| compound | space group | case | method | remark | result | experiment |
|---|---|---|---|---|---|---|
| BeAs2 | C2/c | +1.6% biaxial strain in the (001) plane | DFT-PBEsol | - | ΔE vs. the undeformed cell 3.932 meV/atom; mean in-plane stress σ_∥ (positive = tensile) 2.072 GPa | - |
| Nb5In3 | Cmmm | on the lattice of Hf5In3 | DFT-HSE06 | - | calculated band-gap energy 0.00 eV | - |
| Fe8Co4SiGe3 | P-43m | - | DFT-r2SCAN | - | a-axis lattice constant 5.664 Å; density ρ 8.483 g cm⁻³; mean nearest-neighbour (NN) spacing 2.438 Å | - |
| PtCu5Al4 | P3m1 | -1.2% biaxial strain in the (0001) plane | DFT-PBEsol | - | ΔE vs. the undeformed cell 3.479 meV/atom; mean in-plane stress σ_∥ (positive = tensile) -3.379 GPa | - |
| V12PbAs3 | Fm-3 | - | vdW-DF3-opt2 | - | ΔE_f -0.27 eV per atom | - |
| Sc2Ga3 | Immm | - | PET-MAD-S 1.6 (machine-learned potential) | without LO-TO splitting | highest-frequency Γ mode without LO–TO splitting 247 cm-1 | - |
| C10H3Br2Cl2IN2 | P1 | at 1 GPa | r2SCAN+D3(BJ) | - | V/N 15.4 Å^3/atom | C10H3Br2Cl2IN2 (P1) at ambient pressure: volume 16.71 Å³/atom (110 K, diffraction) |
| MgPt5Pd2 | I4/mmm | - | DFT-HSE06 | - | DOS within ~0.2 eV of E_F 0.572 states/eV per atom | - |